compound; space group; case; theory; remark; theoretical electronic band gap [eV]; measured
PbZrO3; Pnma, #62; -; HSE06; -; 3.75; -
trigonal Se; P3_221, #154; +6.75% shear strain between [1-100] and [0001]; HSE06; -; 0.93; unstrained Se (hexagonal, P3121): band gap = 1.74 eV (300 K)
As2STe2; Cm, #8; -; rev-vdW-DF2; doubtful: the gap is so narrow that the bands may be crossed or inverted; 0.14; -
MgNb2O6; P2/c; -; HSE06@PBE; -; 2.62; MgNb2O6 (Pbcn): optical gap = 4.2 eV (single crystal, 15 K, optical absorption edge)